* Sr₂HfTiO₆ [I4/m, #87]: GGA-PBE (remark: doubtful) mh* (harmonic average over directions) 1.661 m₀
* SiGe₅N₈ [I4̄, #82], (001)-plane biaxial strain: +2%, cell clamped out of plane: r²SCAN (remark: doubtful) mh* (harmonic average over directions) 1.529 m₀
* beta-Li₃PO₄: GGA-PBEsol cell volume per atom 10 A^3/atom; vs lab value: volume 9.72 Å³/atom (diffraction)
* WMoN₂ [Pmc2₁, #26], (100) biaxial strain, ε = -1.5%: r²SCAN a-axis length 2.882 Å, b lattice parameter 4.939 Å, c 5.573 Å, crystal density 12.88 g cm⁻³, mean nearest-neighbour (NN) spacing 2.143 Å, min. Mo–1NN distance 2.168 Å
* WS₂ [P6₃/mmc, #194], (0001) biaxial strain, ε = -2.4%: GFN1-xTB (tight binding) computed minimum direct band gap 2.457 eV; vs lab value: WS2 (P63/mmc): smallest direct gap 1.97 eV (roughly, as the A exciton's energy, at an unstated temperature, by spectroscopic ellipsometry, on exfoliated multilayer flakes)
* quartz (SiO₂) [P3₂21, #154], +3% strain along [0001], no Poisson relaxation: GLLB-SC (remark: doubtful) mh* (harmonic average over directions) 4.534 m₀
* NaCdHBr₂ [Pmmm, #47]: HSE06@PBE computed minimum direct band gap 3.571 eV
* Zr₂CSn MAX phase [P6₃/mmc, #194], uniaxially strained by +1.6% along [112̄0]: PET-MAD-S 1.6 (machine-learned potential) energy difference ΔE with respect to the unstrained lattice 2.545 meV atom⁻¹, uniaxial tensile stress (negative in compression) 2.821 GPa
* LuTaN₂F₂ [P4̄m2, #115]: PBE0@PBE computed bandgap energy 4.4 eV
* GeSc₂Se₂Te₂ [I4̄m2, #119]: GGA-PBE conduction-band effective mass 0.52 m₀
* HfO2 [P42/nmc], -1% biaxial strain in the (001) plane: GGA-PBE energy difference ΔE with respect to the unstrained lattice 4.262 meV atom⁻¹, average in-plane normal stress (+ tensile, − compressive) -5.894 GPa
* Mg₃ZnO₄ [R3̄m, #166], +1% strain along [112̄0], no Poisson relaxation: rigid-ion Morse (force field) lowest Γ-point phonon frequency excluding acoustic modes (imaginary reported as negative) 126.8 cm⁻¹
* HfPtS₂Se₂ [P2/m, #10]: r2SCAN+rVV10 cell volume per atom 22 A^3/atom
* As₂STe₂ [R3m, #160]: PET-OMAD-S+D3(BJ) (machine-learned potential) formation energy -0.1 eV/atom
* GePSe₃ [P2₁/c, #14]: vdW-DF2 mh* (harmonic average over directions) 1.026 m₀
* HfNbO₄ [Pmn2₁, #31]: r²SCAN DOS near EF (about ±0.4 eV) 0.366 states/eV per atom
* Ba₄Zn₂AsPBi₂ [Cm, #8], (001) biaxial strain, ε = +3%: GGA-PBE cell volume per atom 36 A^3/atom
* InGaO2 [P3m1]: SevenNet-0 (machine-learned potential) cell volume per atom 18 A^3/atom
* rutile TiO2 [P42/mnm]: Buckingham (force field) energy relative to the P3121 phase -517.9 meV atom⁻¹
* Cd₂MnSeTe₂ [Imm2, #44], (001) biaxial strain, ε = -1%: LDA largest on-site spin moment 4.676 μ_B
* Mg₂GeZn₂O₅ [R3m, #160], using the Mg₂CdZn₂O₅ cell parameters: GGA-PBE conduction-band effective mass 0.28 m₀
* W₃MoSe₄Te₄ [P3m1, #156], (0001) biaxial strain, ε = -1%: HSE06@PBE computed bandgap energy 0.9 eV
* rock-salt ZrN [Fm-3m]: GGA-PBEsol a-axis length 4.555 Å, crystal density 7.398 g cm⁻³, mean nearest-neighbour (NN) spacing 2.277 Å, min. N–1NN distance 2.277 Å, distance from nitrogen to the furthest atom in its first coordination sphere 2.277 Å; vs lab value: a = 4.585 Å (rocksalt, diffraction), density 7.35 g/cm³ (cubic, theoretical density)
* wurtzite BN: PBE0@PBE computed bandgap energy 7.3 eV; vs lab value: BN (hexagonal, P63/mmc): band gap 6.4 eV (approximate)